{"compound": "Zr5GeSb3", "space_group": "P63/mcm", "system": "Si substituting for Sb, 1 in 12", "method": "DFT-LDA", "density of states within about 0.4 eV of the Fermi level [states/eV per atom]": 0.478}
{"compound": "antiperovskite Sc3InN", "space_group": "Pm-3m", "method": "HSE", "density of states within about 0.4 eV of the Fermi level [states/eV per atom]": 0.392}
{"compound": "rhombohedral CoFe3NbZr", "space_group": "R3m", "method": "r²SCAN", "remark": "not the ground state", "density of states within about 0.4 eV of the Fermi level [states/eV per atom]": 1.043, "spin polarisation near the Fermi level [%]": -12.09}
{"compound": "tetragonal Al3CoNiPt", "space_group": "P4/mmm", "system": "Pd-for-Ni substitution (PdNi), 1 in 8", "method": "r²SCAN", "density of states within about 0.4 eV of the Fermi level [states/eV per atom]": 0.414}
{"compound": "hexagonal Cu2MgSr", "space_group": "P63/mmc", "method": "HSE", "density of states within about 0.4 eV of the Fermi level [states/eV per atom]": 0.399}
{"compound": "monoclinic FeIr2", "space_group": "C2/c", "system": "neutral Ir vacancy (VIr) (next to 4 Fe and 8 Ir), 48-atom cell", "method": "r2SCAN+rVV10", "density of states within about 0.4 eV of the Fermi level [states/eV per atom]": 0.954, "spin polarisation near the Fermi level [%]": 0.32, "net spin moment of the cell [μB]": 0.647, "largest spin moment on one atom [μB]": 3.242}
{"compound": "L12 Fe3Ge", "expt.": "ordered moment = 2.2 μB (for Fe, magnetization and Mossbauer spectroscopy)", "method": "r²SCAN", "density of states within about 0.4 eV of the Fermi level [states/eV per atom]": 0.495, "largest spin moment on one atom [μB]": 2.749}
{"compound": "tetragonal AlCoGa4", "space_group": "I4/mcm", "method": "DFT-LDA", "density of states within about 0.4 eV of the Fermi level [states/eV per atom]": 0.393}
{"compound": "hexagonal Sb3Zr5", "space_group": "P63/mcm", "system": "neutral Zr vacancy (VZr) (5-fold site), 32-atom cell", "method": "r2SCAN-L", "density of states within about 0.4 eV of the Fermi level [states/eV per atom]": 0.735}
{"compound": "hexagonal Ca5Sb3", "space_group": "P63/mcm", "system": "Pb-for-Sb substitution (PbSb), 1 in 12", "method": "DFT-LDA", "density of states within about 0.4 eV of the Fermi level [states/eV per atom]": 0.317}
{"compound": "tetragonal AlFe14Si", "space_group": "P4/mmm", "system": "neutral Fe vacancy (VFe) (site 4 of 5), 32-atom cell", "method": "BEEF-vdW", "density of states within about 0.4 eV of the Fermi level [states/eV per atom]": 0.867, "spin polarisation near the Fermi level [%]": -26.58, "net spin moment of the cell [μB]": 62.18, "largest spin moment on one atom [μB]": 2.556}
{"compound": "trigonal S5Sn4Te3", "space_group": "P3m1", "method": "mBEEF", "density of states within about 0.4 eV of the Fermi level [states/eV per atom]": 0.268}
{"compound": "hexagonal Ge3Ta3Ti2", "space_group": "P63/mcm", "method": "DFT-LDA", "remark": "doubtful: a reported test of magnetic order or of stability may not show what is said of it", "density of states within about 0.4 eV of the Fermi level [states/eV per atom]": 0.806}
{"compound": "cubic In2Pt", "space_group": "Fm-3m", "system": "W-for-Pt substitution (WPt), 1 in 8", "method": "TPSS", "density of states within about 0.4 eV of the Fermi level [states/eV per atom]": 0.451}
{"compound": "tetragonal Au3Mg5", "space_group": "I4/mcm", "system": "Zn-for-Au substitution (ZnAu) (next to 10 Mg), 16.7% Zn", "method": "GGA-PBEsol", "remark": "doubtful", "density of states within about 0.4 eV of the Fermi level [states/eV per atom]": 0.248}
{"compound": "Y5Ir2Sb", "space_group": "I4/mcm", "method": "HSE", "density of states within about 0.4 eV of the Fermi level [states/eV per atom]": 0.672}
{"compound": "tetragonal Ag2Al5", "space_group": "I4/mmm", "system": "neutral Al vacancy (VAl) (next to 8 Ag and 4 Al), 35-atom cell", "method": "MS-B86bl", "remark": "doubtful", "density of states within about 0.4 eV of the Fermi level [states/eV per atom]": 0.320}
{"compound": "rhombohedral C5Ti8", "space_group": "R-3m", "method": "r²SCAN", "density of states within about 0.4 eV of the Fermi level [states/eV per atom]": 0.473}
{"compound": "trigonal GePdTi", "space_group": "P31m", "system": "Mn-for-Ti substitution (MnTi), 1 in 9", "method": "GGA-PBEsol", "density of states within about 0.4 eV of the Fermi level [states/eV per atom]": 0.660, "spin polarisation near the Fermi level [%]": 3.35, "net spin moment of the cell [μB]": 3.02, "largest spin moment on one atom [μB]": 3.542}
{"compound": "phi-AgIn2", "space_group": "I4/mcm", "system": "Ru substituting for In, 6.25% Ru", "method": "r2SCAN+D3(BJ)", "density of states within about 0.4 eV of the Fermi level [states/eV per atom]": 0.404}
{"compound": "orthorhombic MoN4W3", "space_group": "Pmn21", "system": "neutral Mo vacancy (VMo), 32-atom cell", "method": "r²SCAN", "density of states within about 0.4 eV of the Fermi level [states/eV per atom]": 0.438}
{"compound": "tetragonal Hf5Te4", "space_group": "I4/m", "system": "Sc-for-Hf substitution (ScHf) (13-fold site), 1 in 15", "method": "optB88-vdW", "density of states within about 0.4 eV of the Fermi level [states/eV per atom]": 0.622}
{"compound": "tetragonal Co5FePt6", "space_group": "P4/mmm", "method": "r²SCAN", "density of states within about 0.4 eV of the Fermi level [states/eV per atom]": 0.779, "spin polarisation near the Fermi level [%]": -61.29, "largest spin moment on one atom [μB]": 3.166}
{"compound": "trigonal C3HfNb2", "space_group": "P-3m1", "method": "HISS+SOC", "density of states within about 0.4 eV of the Fermi level [states/eV per atom]": 0.224}